Li2HgGeO4 in I-42m
functional: HSE06
calculated E_g^dir: 3.12 eV
calculated SOC-corrected band gap: 2.58 eV
ρ_calc: 6.15 g/cm³
energy relative to the most stable decomposition products: 16 meV per atom

In2SnSe in I-42d
functional: HSEsol
calculated E_g^dir: 0.16 eV
calculated SOC-corrected band gap: 0.07 eV
ρ_calc: 5.56 g/cm³
energy relative to the most stable decomposition products: 57 meV per atom

CuGa2AsS2 in I-4m2
functional: HSE06
calculated E_g^dir: 1.17 eV

LuZn3As3 in P63/mmc
functional: HSE06
calculated E_g^dir: 1.35 eV
calculated SOC-corrected band gap: 0.71 eV
ρ_calc: 6.63 g/cm³
energy relative to the most stable decomposition products: 13 meV per atom

olivine-type Mg2SiSe4
functional: HSE06
calculated E_g^dir: 3.06 eV
calculated SOC-corrected band gap: 3.05 eV

Na3BP2 in P21/c
functional: HSE06
calculated E_g^dir: 2.78 eV

CuIn2Se3I in Cm
functional: HSE06
calculated E_g^dir: 1.25 eV
calculated SOC-corrected band gap: 1.18 eV

calcite-type GaBO3
functional: r2SCANh
calculated E_g^dir: 6.14 eV
calculated SOC-corrected band gap: 6.13 eV
ρ_calc: 5.03 g/cm³
energy relative to the most stable decomposition products: -31 meV per atom

scheelite-type CaMoO4 in I41/a
functional: r2SCANh
calculated E_g^dir: 4.73 eV
calculated SOC-corrected band gap: 4.72 eV
ρ_calc: 4.29 g/cm³
energy relative to the most stable decomposition products: -188 meV per atom
experiment: band gap = 3.79 eV (tetragonal scheelite, powder, UV-vis diffuse reflectance), band gap = 4.76 eV (single crystal, optical absorption edge), density = 4.25 g/cm³

Cd3SbI2Cl in Pm
functional: HSE06
calculated E_g^dir: 1.53 eV

CsTe2O6 in R-3m
functional: HSE06
calculated E_g^dir: 1.79 eV
calculated SOC-corrected band gap: 1.76 eV
ρ_calc: 5.69 g/cm³
energy relative to the most stable decomposition products: -83 meV per atom
experiment: band gap = 1.36 eV (powder, diffuse reflectance)

pyrite-type SnN2
functional: HSE06
calculated E_g^dir: 2.61 eV

Ga5As3Te3 in Cm
functional: HSE06
calculated E_g^dir: 0.31 eV

Na3NdBr6 in R3
functional: HSE06
remark: 4f levels left out
calculated E_g^dir: 5.55 eV

Cu2ZnSnSeS3 in Cm
functional: HSE06
calculated E_g^dir: 1.09 eV
ρ_calc: 4.82 g/cm³
energy relative to the most stable decomposition products: 7 meV per atom

Cs3Mo2O7Br in P63/mmc
functional: HSE06
calculated E_g^dir: 4.18 eV
calculated SOC-corrected band gap: 4.05 eV

Ga4V2O9 in P-3c1
functional: r2SCAN+U
calculated E_g^dir: 1.03 eV
calculated SOC-corrected band gap: 1.03 eV

CaY2Te4 in P2/m
functional: HSE06
calculated E_g^dir: 1.22 eV

RbCaAs in P63/mmc
functional: HSE06
calculated E_g^dir: 1.56 eV

HfTi2O6 in P42/mnm
functional: HSE06
calculated E_g^dir: 3.86 eV
calculated SOC-corrected band gap: 3.74 eV

LiGeTe2 in P-1
functional: r2SCAN
calculated E_g^dir: 0.86 eV

Ti(SeO3)2 in P21/c
functional: HSE06
calculated E_g^dir: 4.38 eV
calculated SOC-corrected band gap: 4.30 eV

Ba2Sr2As2O in I4/mmm
functional: HSE06
calculated E_g^dir: 1.19 eV

orthorhombic MgSiN2 in Pna21
functional: HSE06
calculated E_g^dir: 5.98 eV
experiment: MgSiN2 (Pna21): smallest direct gap = 6.35 eV (film, optical transmittance)